Simulation summary

According to GLLB-SC, Cd1 Mg6 O8 Zn1 [P4/mmm] (+2% uniaxial strain along [001]) has a calculated band gap of 2.82 eV.
At the LAK level, Ge1 Hf1 O8 Si2 [Pm] (-1.5% biaxial strain in the (010) plane) shows a calculated band gap of 2.96 eV.
According to LDA, RuCu3 [Pmmm] has a calculated band gap of 0.00 eV.
At the HSE06@PBE level, monoclinic gallia shows a calculated band gap of 4.01 eV. Measurements on it find a band gap of 4.8 eV (β, 298 K).
At the r2SCAN level, Ni1 Pt3 Si2 V2 [Pm] shows a calculated band gap of 0.00 eV.
At the HSE06@PBE level, Al7 B1 N8 [P3m1] shows a calculated band gap of 5.23 eV.
According to PBE, Mn2 S1 Te1 [P2₁/m] (-0.8% uniaxial strain along [001]) has a calculated band gap of 0.00 eV.
At the GW (G0W0@PBE) level, C2 Si1 Sn1 [R3m] shows a calculated band gap of 1.58 eV.
According to HSE06@PBE, a sheet of HfZrSiGeTe8 has a calculated band gap of 1.36 eV.
According to PBEsol0, O6 Sn1 Sr2 Zr1 [Amm2] has a calculated band gap of 5.01 eV.
According to PW91, A-type lutetium(III) oxide (-0.75% biaxial strain in the (0001) plane) has a calculated band gap of 3.95 eV. When unstrained Lu2O3 (cubic, Ia-3) is measured, the band gap is 5.8 eV.
At the PBE level, Fe2 Si2 Y1 [I4/mmm] shows a calculated band gap of 0.00 eV.
At the HSE06 level, Mo1 Pt1 S4 [C2/m] shows a calculated band gap of 0.00 eV.
According to HSE06@PBE, Al1 As1 Ga3 P3 [Cm] (-1.5% uniaxial strain along [010]) has a calculated band gap of 1.94 eV.
According to revPBE, MgCNi3 [Pm-3m] has a calculated band gap of 0.00 eV. When it is measured, the band gap is 0 eV (perovskite, a metal, no gap).
At the TPSS level, CdZnW2O8 [P2] (+2.4% uniaxial strain along [100]) shows a calculated band gap of 2.96 eV.
According to r2SCAN, CuBiCl4 [Cmmm] has a calculated band gap of 1.12 eV.
At the LDA level, Cr1 Si6 Zr2 [C222] (-3.6% biaxial strain in the (100) plane) shows a calculated band gap of 0.00 eV.
According to PBEsol, Al3 Co1 Cu2 [P4/mmm] has a calculated band gap of 0.00 eV.
According to PBE, Ge1 Hf1 O8 Si1 Zr1 [P-1] has a calculated band gap of 1.46 eV.
According to rev-vdW-DF2, an atomically thin sheet of Cd2 Se1 Te1 has a calculated band gap of 0.00 eV.
At the GLLB-SC level, titania [Fd-3m] (-0.75% biaxial strain in the (110) plane) shows a calculated band gap of 5.76 eV. In experiments on unstrained TiO2 (phase not stated), the band gap is 3.0 eV (bulk).
At the r2SCAN level, γ-TiFeH₂ [Cmmm] (started as P2/m) (remark: not the ground state) shows a calculated band gap of 0.00 eV.
According to HSEsol, mercuric sulfide [P6₃mc] has a calculated band gap of 0.36 eV. When HgS (P3221) is measured, the band gap is 2.0 eV.
At the r2SCAN level, Sc2PI [Fmmm] (at 3 GPa) shows a calculated band gap of 0.00 eV.
According to r2SCAN, O2 S1 Se1 Sr2 [Cc] (remark: doubtful: the cells may differ in a second way, such as a distortion that only some of them made, so their differences needn't come from the stated change) has a calculated band gap of 1.51 eV.
According to LDA, N6 Ta5 W1 [Pmm2] has a calculated band gap of 0.00 eV.
At the PBE level, C6 Ta3 V7 [P-62m] shows a calculated band gap of 0.00 eV.
According to GW (G0W0@PBE), lanthanum aluminum oxide [Imma] has a calculated band gap of 5.31 eV. Experimentally, LaAlO3 (amorphous) has a band gap of 5.6 eV.
According to PBE+SOC, Ge1 Si3 Ta1 Ti1 [C2] (at 6 GPa) has a calculated band gap of 0.00 eV.
At the GW (G0W0@PBE) level, lead metastannate [P4mm] shows a calculated band gap of 2.58 eV. Experimentally, PbSnO3 (Fd-3m) has a band gap of 2.8 eV (powder, UV-vis diffuse reflectance).
At the r2SCAN level, Au2 K3 O2 Rb3 [P-4m2] shows a calculated band gap of 0.40 eV.